Simulation summary

Compound, Space group, Functional, Volume [Å³/atom], experiment
In2Al2AsP2Sb, Pm, r2SCAN, 26, -
HfNiGeSi, Pmn21, PET-OMat-S (machine-learned potential), 15, -
SnGe2O6, C2, rigid-ion Morse (force field), 18, -
Ta2NbCr3N6, P31m, PBEsol, 11, -
Zr3Ru3VSi2, P-62m, PBE, 16, -
Hf3ZrN4, Pm-3m, revTPSS, 12, -
Hf3ZnCo2Ga3, P-6, PBEsol, 15, -
ZrTiO4, C2/m, PBEsol, 13, -
SnSiO4, Pmmm, PBEsol+D3(BJ), 10, -
In4As3Sb, P-43m, LAK, 32, -
MnBi2Te4, R-3m, SevenNet-0+D3(BJ) (machine-learned potential), 31, volume 31.69 Å³/atom (diffraction)
CrSi2-type TaGe2, -, PBEsol, 16, volume 15.79 Å³/atom (diffraction)